Computed values

* quartz (SiO2) (P3221): MACE-MPA-0 (machine-learned potential) atomic volume 13.4 A^3/atom [measured: volume = 12.56 Å³/atom (diffraction)]
* AlBSb2 (Pmma): rev-vdW-DF2 atomic volume 26.2 A^3/atom